Computed values

Ba₃Ge₂N₂ (space group P2₁/m)
functional: r2SCAN
volume: 26.0 Å³/atom
measured: volume = 25.83 Å³/atom (diffraction)

CaCo₃O(PO₄)₃ (space group P2₁/m), element: O, face: (0 0 1)
functional: r2SCAN+U
surface oxygen vacancy formation energy: 0.42 eV

Sn₂MoO₆ (space group P4₂/mnm)
functional: r2SCAN
net spin moment: 0.00 μ_B/atom

ZrRhCu (space group Pnma)
functional: r2SCAN
net spin moment: 0.00 μ_B/atom

AlZr₄N₃ (space group P6₃/mmc)
functional: r2SCAN+rVV10
shear modulus G: 125 GPa
Young's modulus of elasticity: 309 GPa

Zr2AlGe (space group P21/m), (10-1) surface
functional: r2SCAN
specific surface energy: 1.75 J/m^2

CaRhO3 (space group Cmcm)
functional: r2SCAN
elongation of the Wulff shape: 1.12
equilibrium crystal shape (ECS) flatness: 1.12
surface area fraction of the dominant form on the equilibrium crystal shape: 44 %
weighted surface energy of the Wulff shape: 1.295 J/m^2
formation energy E_f of 5 nm NPs: -1.796 eV atom⁻¹
sphericity of the Wulff shape: 0.88

La₄ZrN₄ (space group R-3m)
functional: r2SCAN
elongation of the Wulff shape: 1
equilibrium crystal shape (ECS) flatness: 1.164
surface area fraction of the dominant form on the equilibrium crystal shape: 49 %
weighted surface energy of the Wulff shape: 0.69 J/m^2
formation energy E_f of 5 nm NPs: -1.302 eV atom⁻¹
sphericity of the Wulff shape: 0.87

TaV₃Te₈ (space group P-6m2)
functional: r2SCAN+rVV10
crystallographic density Dx: 7.11 g/cm3
energy relative to the most stable decomposition products: 111 meV atom⁻¹
cohesive energy of the solid: 4.00 eV atom⁻¹
D(EF): 0.30 per eV per atom

Hf₈Zr₄CN₇ (space group R3m), nonmagnetic calculation
functional: r2SCAN
calculated electronic band gap: 0.00 eV

RbNaS₂O₇ (space group P-1)
functional: DD-r2SCANH with spin-orbit coupling
calculated electronic band gap: 10.46 eV

PbCd₁₆Zn₁₅Se₃₂ (space group I-4m2)
functional: HSE06
net spin moment: 0.00 μ_B/atom

MgSO₃(0001) surface (space group R-3)
functional: r2SCAN
specific surface energy: 0.52 J/m^2

Mg3Al4Mo(HPO4)4(PO4)4·8H2O (space group P1)
functional: PBE0
volume: 10.3 Å³/atom

Cu₂MgSnTe₄ (space group I-42m)
functional: r2SCAN with spin-orbit coupling
r²SCAN valence-band split-off gap Δso: 0.483 eV
r2SCAN spin splitting at the valence band maximum: 10 meV
linear-in-k spin-splitting parameter of the valence band edge from r²SCAN: 0.24 eV Å
Rashba contribution to the spin texture at the valence band edge (r2SCAN): 0.00 %
uniaxial share of the spin texture around the valence band maximum, calculated with r2SCAN: 50 %

MnGe₂Se₄(100) surface (space group Cm)
functional: r2SCAN+rVV10
specific surface energy: 0.17 J/m^2

NiAl₇W₁₂O₄₈ (space group P1)
functional: r2SCAN
ΔHf: -2.49 eV atom⁻¹

Nb₂S₃ (space group P2₁/m)
functional: r2SCAN
volume: 18.2 Å³/atom

pyrochlore Gd₂Hf₂O₇(331) surface
functional: r2SCAN
specific surface energy: 1.33 J/m^2

ZrGe (space group Pnma)
functional: r2SCAN, harmonic
lowest zone-center optical phonon frequency from r2SCAN (imaginary modes shown as negative): 102 cm⁻¹
highest q = 0 phonon frequency from the analytic part of the r2SCAN dynamical matrix: 255 cm⁻¹
min. cell-doubling phonon freq. (r2SCAN, imaginary as negative): 72 cm⁻¹
frequency of the most unstable phonon mode from r2SCAN (negative, or 0 if all modes are stable): 0 cm⁻¹
r²SCAN maximum phonon frequency ω_max: 256 cm⁻¹
r2SCAN phonon frequency averaged over all modes: 178 cm⁻¹

Ag₂HgGeSe₂S₂ (space group C2)
functional: r2SCAN+rVV10
volume: 24.0 Å³/atom

Zn₂GeSiP₄ (space group I-4)
functional: r2SCAN+rVV10
crystallographic density Dx: 3.84 g/cm3
energy relative to the most stable decomposition products: 0 meV atom⁻¹
cohesive energy of the solid: 3.65 eV atom⁻¹

MoGeAs(20-1) surface (space group C2/m)
functional: PET-MAD
E_ads(H₂, molecular) (MLIP energies and geometries): -0.22 eV

Pb₃Bi₂Se₆ (space group R-3m)
functional: optB86b-vdW
net spin moment: 0.00 μ_B/atom